Simulation summary

Calculations on NbV (Pm-3m) with rSCAN yield a computed E_gap of 0.0 eV.
Calculations on PtPdNi2Si4 (Pm) with GGA-PBE yield a density of electronic states g(E) within roughly 0.2 eV on either side of the Fermi level of 0.300 states/eV per atom.
Calculations on ScGaO3 (P63/mmc) ((11-20)-plane biaxial strain: +1.2%) with HSE yield a computed E_gap of 4.6 eV.
Calculations on LiPdGaF6 (P-31c) with GGA-PBEsol yield an E_f of -2.1 eV per atom.
With SevenNet-0 (machine-learned potential), we obtain for Al (Im-3m) a V/N of 17 Å³/atom. In the lab, Al (Fm-3m) shows a volume of 16.41 Å³/atom (diffraction).
With r²SCAN, we obtain for BaAu5 (P6/mmm) (uniaxial strain ∥ [1-100]: +4.5%) (remark: doubtful) a unit cell dimension c of 4.476 Å. In experiments on unstrained BaAu5 (CaZn5 type, P6/mmm), a = 5.69, c = 4.54 Å.
With GGA-PBEsol, we obtain for LaAlO3 (Imma) ((001)-plane biaxial strain: +3.6%) a conduction-band effective mass of 0.67 m0.
Calculations on MoAg (Pmma) with TPSS yield a density of electronic states g(E) within roughly 0.2 eV on either side of the Fermi level of 0.814 states/eV per atom and a ⟨vF⟩ of 3.893 10⁵ m/s.
With PBE+D3(BJ), we obtain for LuOI (P4/nmm) (-1% biaxial strain in the (001) plane) an energy difference ΔE with respect to the unstrained lattice of 2.485 meV atom⁻¹ and a mean biaxial stress (tension positive) of -1.693 GPa.
With r²SCAN, we obtain for Rb3CrBr6 (I4/mmm) (external pressure of 8 GPa) a magnetic moment of 0.3 μB/atom.
Calculations on CdZnSeTe (Pmm2) ((001)-plane biaxial strain: +2%) with Stillinger-Weber (force field) (remark: without LO-TO splitting) yield a top zone-centre optical mode of 294 1/cm.
With Tersoff (force field), we obtain for SiGe (P-3m1) (-4.5% [0001] uniaxial strain, lateral dimensions fixed) a minimum optical phonon frequency ω_min at the Γ point (imaginary modes negative) of 78.39 1/cm.
Calculations on Sc5AlN6 (P-3m1) with GGA-PBEsol yield a modulus of rigidity (Hill average) of 159.1 GPa, a modulus of elasticity (Hill average) of 384.1 GPa, a stiffness matrix element C11 of 437.4 GPa, a stiffness matrix element C12 of 117.8 GPa, a stiffness matrix element C13 of 99.11 GPa and a stiffness matrix element C33 of 459.8 GPa.
Calculations on Mg4GeSnO8 (P3m1) with SevenNet-0 (machine-learned potential) yield an incompressibility of 100 GPa.
With r²SCAN, we obtain for MnRuCo2Pb2 (P-3m1) (uniaxial strain ∥ [1-100]: +0.75%) a density of electronic states g(E) within roughly 0.2 eV on either side of the Fermi level of 0.467 states/eV per atom, a spin polarisation in the vicinity of the Fermi level of 11.02 % and a maximum spin magnetic moment on a single atom of 3.761 μB.
Calculations on calcite-type GaBO3 with TPSS (remark: doubtful: it includes the strain energy of another functional's geometry) yield an E_f of -2.2 eV per atom.